Simulation summary

* YScZnAg (F-43m): PET-OMat-S (machine-learned potential) enthalpy of formation -0.33 eV per atom
* ordered Sn<sub>0.25</sub>Ge<sub>0.125</sub>Si<sub>0.625</sub> (P3m1): PBEsol enthalpy of formation 0.14 eV per atom
* SrAl (Cmcm): PET-MAD-S 1.6 (machine-learned potential) enthalpy of formation -0.23 eV per atom
* LaZrNi<sub>4</sub>Ga<sub>2</sub> (P-6m2): r2SCAN enthalpy of formation -0.51 eV per atom
* Cs<sub>2</sub>GeCl<sub>5</sub>I (I4mm): AM05 enthalpy of formation -1.49 eV per atom
* Ga<sub>2</sub>AlAsSb<sub>2</sub> (P3m1): HSE06 enthalpy of formation -0.30 eV per atom
* Sn5Pb4Si3 (P3m1): SCAN+rVV10 enthalpy of formation 0.24 eV per atom
* In<sub>2</sub>Ge<sub>2</sub>ScGaTe<sub>6</sub> (C2): PBEsol enthalpy of formation -0.37 eV per atom
* Y<sub>2</sub>GeS (I-42d): PET-MAD-S 1.6 (machine-learned potential) enthalpy of formation -1.19 eV per atom
* Mo<sub>3</sub>Al<sub>2</sub>GaSb<sub>3</sub> (Fmm2): SG4 enthalpy of formation -0.20 eV per atom
* CaAg<sub>2</sub>GaGe (I4mm): HSE06 enthalpy of formation -0.29 eV per atom
* AuAsS<sub>2</sub> (Pm): r2SCAN+D3(BJ) enthalpy of formation -0.05 eV per atom
* La2Rh4ZnGe3 (P-4m2): HSE06 enthalpy of formation -1.01 eV per atom
* Zn3GaAlS6 (R3m): PBEsol enthalpy of formation -0.80 eV per atom
* SrBa2Zn2Ga2 (R-3m): AM05 (remark: doubtful: it includes the strain energy of another functional's geometry) enthalpy of formation -0.27 eV per atom
* TaPdTe<sub>3</sub>S (P3m1): rVV10 enthalpy of formation -0.23 eV per atom
* ordered CuIn<sub>0.5</sub>Ga<sub>0.5</sub>W<sub>2</sub>O<sub>8</sub> (C2): HSE06 enthalpy of formation -1.82 eV per atom
* In<sub>4</sub>AlP<sub>4</sub>Bi (Imm2): HSE06 enthalpy of formation -0.29 eV per atom
* ordered Si<sub>0.5</sub>Ge<sub>2.5</sub>Sb<sub>4</sub> (Cc): r2SCAN enthalpy of formation 0.24 eV per atom
* TaNi<sub>4</sub> (I4/m): HSE06 enthalpy of formation -0.15 eV per atom
* Ca2Cd2AsS2Cl (Imm2): r2SCAN+D3(BJ)-ATM (remark: doubtful: it includes the strain energy of another functional's geometry) enthalpy of formation -1.47 eV per atom
* Li<sub>2</sub>GaBTe<sub>4</sub> (I-4): SCAN+rVV10 (remark: doubtful: it includes the strain energy of another functional's geometry) enthalpy of formation -0.45 eV per atom
* MoTi5C4Si2 (P3m1): SevenNet-l3i5 (machine-learned potential) enthalpy of formation -0.78 eV per atom
* NiPd<sub>3</sub>Si<sub>8</sub> (Pm-3m): PET-OMat-S (machine-learned potential) enthalpy of formation -0.24 eV per atom
* ZrNi2In3 (P6/mmm): HSE06 (remark: doubtful: it includes the strain energy of another functional's geometry) enthalpy of formation -0.09 eV per atom
* CsCl-type RhAl: MS-PBEl enthalpy of formation -1.19 eV per atom; vs observed: formation enthalpy -212.7 kJ/mol (powder, direct synthesis calorimetry)
* VWS2Te2 (P3m1): LDA (remark: doubtful: it includes the strain energy of another functional's geometry) enthalpy of formation -0.58 eV per atom
* SrCdAgSn<sub>2</sub> (I-4m2): r2SCAN+D3(BJ) enthalpy of formation -0.41 eV per atom
* AgLaSn (P63/mmc): HSE06 enthalpy of formation -0.74 eV per atom
* Pt<sub>3</sub>O<sub>8</sub> (R-3): r2SCAN enthalpy of formation -0.24 eV per atom
* ordered Si<sub>0.5</sub>Ge<sub>0.5</sub> (P3m1): MS-B86bl enthalpy of formation 0.03 eV per atom
* Li3InAl2Se6 (I-4): MACE-MPA-0 (machine-learned potential) enthalpy of formation -1.03 eV per atom